DFT (PBE) predicts that ordered In0.5Ga0.5Sb (space group P3m1, no. 156) (remark: doubtful: it includes the strain energy of another functional's geometry) has a formation energy of -0.10 eV per atom.

PET-OMAD-S (machine-learned potential) gives In2AlGaSb4 (space group Pm) (1 + 1 superlattice) a formation energy of -0.08 eV per atom.

DFT (PBE) predicts that AuSb4 (space group Ccce, no. 68) has a formation energy of 0.10 eV per atom.

DFT (PBE) gives NiPdAgSn (space group P4/mmm) (2 + 2 superlattice) (remark: doubtful: it includes the strain energy of another functional's geometry) a formation energy of -0.19 eV per atom.

rVV10 predicts that a sheet of SnS2 (remark: doubtful: it includes the strain energy of another functional's geometry) has a formation energy of -0.40 eV per atom.

DFT (PBE) gives Cu2InGaO4 (space group P-3m1) (1 + 1 superlattice) a formation energy of -1.19 eV per atom.

PET-MAD-S 1.6 (machine-learned potential) gives ZrNbSi2 (space group Immm, no. 71) a formation energy of -0.42 eV per atom.

r2SCAN+rVV10 predicts that AuSn2Sb2 (space group Aea2, no. 41) (1 + 1 superlattice) (remark: doubtful: it includes the strain energy of another functional's geometry) has a formation energy of 0.08 eV per atom.

PET-OMat-S (machine-learned potential) predicts that L21 Co2FeSi has a formation energy of -0.37 eV per atom. Experimentally, Co2FeSi (Fm-3m) has a formation enthalpy of -154 kJ/mol (powder, 298 K, high-temperature direct synthesis calorimetry).

DFT (PBE) gives CaMgAsI (space group Pmm2, no. 25) (remark: doubtful: it includes the strain energy of another functional's geometry) a formation energy of -0.92 eV per atom.

TPSS gives ZrTaN2 (space group C2/m, no. 12) (remark: doubtful: it includes the strain energy of another functional's geometry) a formation energy of -1.45 eV per atom.

AM05 predicts that IrNiPtCu3 (space group P3m1, no. 156) (1 + 1 superlattice) (remark: doubtful: it includes the strain energy of another functional's geometry) has a formation energy of 0.05 eV per atom.

DFT (PBEsol) predicts that Li2FeO2 (space group P-3m1, no. 164) has a formation energy of -1.49 eV per atom.

DFT (PBE) predicts that ordered ScTa0.5Nb0.5O4 (space group Pmma, no. 51) (2 + 2 superlattice) has a formation energy of -3.11 eV per atom.

PBE+D3(BJ) predicts that Cd4S2TeSe (space group P-4m2) (3 + 3 superlattice) (remark: doubtful: it includes the strain energy of another functional's geometry) has a formation energy of -0.54 eV per atom.

DFT (LDA) gives ordered Ta0.5Nb0.5WMo (space group Aem2, no. 39) (2 + 2 superlattice) a formation energy of -0.08 eV per atom.

DFT (PBE) gives ordered CdTe0.25S0.25Se0.5 (space group Cm, no. 8) (1 + 1 superlattice) a formation energy of -0.42 eV per atom.

WC gives CaAlIn (space group Imma) (1 + 1 superlattice) (remark: doubtful: it includes the strain energy of another functional's geometry) a formation energy of -0.36 eV per atom.

DFT (PBEsol) predicts that ordered KCl0.5I0.5 (space group C2/m, no. 12) (remark: doubtful: it includes the strain energy of another functional's geometry) has a formation energy of -1.77 eV per atom.

DFT (r2SCAN) predicts that IrPd (space group P4/mmm, no. 123) (1 + 1 superlattice) has a formation energy of 0.19 eV per atom.

rev-vdW-DF2 gives WMoSe4 (space group P-6m2) (remark: doubtful: it includes the strain energy of another functional's geometry) a formation energy of -0.59 eV per atom.

DFT (LDA) gives NiPtAg2Cu4 (space group P4/mmm, no. 123) (1 + 1 superlattice) (remark: doubtful: it includes the strain energy of another functional's geometry) a formation energy of 0.07 eV per atom.

DFT (r2SCAN) predicts that Co3Ir (space group P63/mmc, no. 194) (remark: doubtful: it includes the strain energy of another functional's geometry) has a formation energy of -0.01 eV per atom.

DFT (r2SCAN) predicts that ordered Cd0.75Hg0.25S0.5Te0.5 (space group P3m1, no. 156) (remark: doubtful: it includes the strain energy of another functional's geometry) has a formation energy of -0.51 eV per atom.

DFT (PBE) predicts that NaLaTiSnO6 (space group P4/mmm, no. 123) (2 + 2 superlattice) (remark: doubtful: it includes the strain energy of another functional's geometry) has a formation energy of -2.52 eV per atom.

DFT (PBEsol) predicts that TiNbRu2 (space group P4/mmm, no. 123) has a formation energy of -0.48 eV per atom.

PET-OMat-S (machine-learned potential) predicts that ordered ZrGe0.5Si0.5S (space group P-4m2, no. 115) has a formation energy of -1.19 eV per atom.

DFT (PBEsol) predicts that orthorhombic PdSi has a formation energy of -0.63 eV per atom. In experiments on it, the formation enthalpy is -54 kJ/mol.

DFT (PBE) gives ordered Cd0.5Zn0.5Se0.5S0.5 (space group P3m1, no. 156) (remark: doubtful: it includes the strain energy of another functional's geometry) a formation energy of -0.65 eV per atom.

SevenNet-0 (machine-learned potential) gives Cs2AgAuO2 (space group Amm2, no. 38) (2 + 2 superlattice) a formation energy of -0.83 eV per atom.

PET-MAD-S 1.6 (machine-learned potential) predicts that ZnPbHg2S2Te2 (space group P3m1, no. 156) (1 + 1 superlattice) has a formation energy of -0.33 eV per atom.

optB88-vdW predicts that PtPdTe2SeS (space group Pm, no. 6) (1 + 1 superlattice) has a formation energy of -0.29 eV per atom.